Lattice constant a, by material and method

### TmAu (Pm-3m)
| source | value | notes |
|---|---|---|
| PBE | 3.61 Å | calculated |
| lab | 3.516 Å | diffraction |
| lab | 3.52 Å | diffraction |

### Pd2LiSn (Fm-3m)
| source | value | notes |
|---|---|---|
| PBEsol | 6.253 Å | calculated |
| PBE | 6.352 Å | calculated |
| r2SCAN | 6.294 Å | calculated |
| lab | 6.26 Å | cubic, X-ray diffraction |
| lab | 6.264 Å | Heusler L21, 300 K, powder XRD |
| lab | 6.264 Å | diffraction |

### cubic K2SiH6 (Fm-3m)
| source | value | notes |
|---|---|---|
| r2SCAN | 7.747 Å | calculated |
| lab | 7.843 Å | powder X-ray diffraction |

### K4ZnP2 (R-3m)
| source | value | notes |
|---|---|---|
| r2SCAN | 5.631 Å | calculated |
| PBEsol | 5.58 Å | calculated |
| PBE | 5.674 Å | calculated |
| lab | 5.664 Å | single crystal, single-crystal X-ray diffraction |

### Gd2In (P63/mmc)
| source | value | notes |
|---|---|---|
| PBEsol | 5.357 Å | calculated |
| lab | 5.413 Å | diffraction |

### Heusler TaRu2Al (Fm-3m)
| source | value | notes |
|---|---|---|
| PBE | 6.183 Å | calculated |
| r2SCAN | 6.146 Å | calculated |
| PBEsol | 6.121 Å | calculated |
| lab | 6.13 Å | powder X-ray diffraction |

### CrCl3 (P3212)
| source | value | notes |
|---|---|---|
| rVV10 | 6.005 Å | calculated |
| rev-vdW-DF2 | 5.941 Å | calculated |
| lab | 6 Å | hexagonal CrCl3 type |
| lab | 6.01 Å | CrCl3 type (D0_4) |

### WMn2Sn (Fm-3m)
| source | value | notes |
|---|---|---|
| PBE | 6.093 Å | calculated |
| lab | 6.317 Å | diffraction |

### TiCl2 (P-3m1)
| source | value | notes |
|---|---|---|
| PBE+D3(BJ) | 3.244 Å | calculated |
| rVV10 | 3.332 Å | calculated |
| lab | 3.561 Å | - |
| lab | 3.56 Å | CdI2 type (C6) |

### CsCl-type CsBr (Pm-3m)
| source | value | notes |
|---|---|---|
| HSE06 | 4.357 Å | calculated |
| LDA | 4.14 Å | calculated |
| PBEsol | 4.247 Å | calculated |
| lab | 4.29 Å | CsCl type (B2), 298 K |
| lab | 4.286 Å | CsCl type, 298 K |
| lab | 4.287 Å | single crystal |

### Eu3B2O6 (R-3c)
| source | value | notes |
|---|---|---|
| PBEsol | 8.941 Å | calculated |
| lab | 9.069 Å | powder XRD |

### Nb6Co16Si7 G phase
| source | value | notes |
|---|---|---|
| PBE | 11.19 Å | calculated |
| lab | 11.235 Å | Mg6Cu16Si7 type |
| lab | 11.251 Å | Th6Mn23 type (G phase) |

### FeTi2O4 (Fd-3m)
| source | value | notes |
|---|---|---|
| PBEsol | 8.403 Å | calculated |
| lab | 8.47 Å | spinel |

### ThCr2Si2-type LaCo2Si2
| source | value | notes |
|---|---|---|
| PBEsol | 3.929 Å | calculated |
| PBE | 3.975 Å | calculated |
| r2SCAN | 3.942 Å | calculated |
| lab | 4.018 Å | diffraction |

### BaMgSbF (P4/nmm)
| source | value | notes |
|---|---|---|
| r2SCAN | 4.604 Å | calculated |
| lab | 4.573 Å | LaOAgS-type (1111) tetragonal, 293 K, powder XRD |

### elpasolite Cs2NaLuBr6 (Fm-3m)
| source | value | notes |
|---|---|---|
| HSE06 | 11.37 Å | calculated |
| lab | 11.233 Å | elpasolite (cubic K2NaAlF6 type), powder X-ray diffraction |
| lab | 11.23 Å | - |